| Formula | Space group | System | Functional | Remark | Result | observed |
|---|---|---|---|---|---|---|
| trigonal CdZnSeTe | P3m1 | +2.25% (11-20) biaxial strain | PBEsol | - | hole effective mass (harmonic mean over directions) 0.123 m0 | - |
| rhombohedral ordered Sc0.5In0.5N | R-3m | -1% (0001) biaxial strain | PBEsol | - | V/N 11.7 Å³/atom | - |
| Ca2CoAg | P4/mmm | -2% biaxial strain in the (001) plane | PBEsol | - | V/N 21.0 Å³/atom | - |
| InP | - | -2% (001) biaxial strain | HSE06 | - | calculated band gap 1.37 eV | unstrained InP (cubic (-43m), F-43m): band gap 1.35 eV |
| monoclinic In3Ga2AlN6 | Cm | under +3.6% shear between [001] and [010] | PBE | - | total energy per atom referenced to zero strain 3.735 meV per atom; stress in shear 2.439 GPa | - |
| Ba2Cu3As2O2 | I4/mmm | - | PET-OMat-S (machine-learned potential) | - | compression modulus 64 GPa | - |
| hexagonal Sr3CrN3 | P63/m | uniaxially strained by +1% along [0001] | SevenNet-l3i5 (machine-learned potential) | - | V/N 21.3 Å³/atom | - |
| GaAl2AsSb2 | P3m1 | -2% biaxial strain in the (11-20) plane | PBE | - | total energy per atom referenced to zero strain 8.100 meV per atom; avg. in-plane stress (+ = tension) -2.327 GPa | - |
| CaIrO3 | Cmcm | - | r2SCAN | - | a-axis lattice constant 3.186 Å; lattice parameter b 9.794 Å; lattice constant c 7.298 Å; volumetric mass density 8.174 g/cc; average nearest-neighbor distance ⟨dNN⟩ 2.079 Å | a = 3.136, b = 9.883, c = 7.299 Å (293 K, diffraction, on the paper's own axes) |
| Zn2CdS3 | Cmc21 | - | HSE06@PBE | - | calculated minimum direct band gap 2.842 eV | - |
| trigonal CdGe2Br6 | P-3m1 | - | HSE06 | - | calculated band gap 3.00 eV | - |
| orthorhombic InTaO2S2 | Cmmm | - | LAK | doubtful | electronic density of states near the Fermi level (within about 0.2 eV) 0.050 states/eV per atom | - |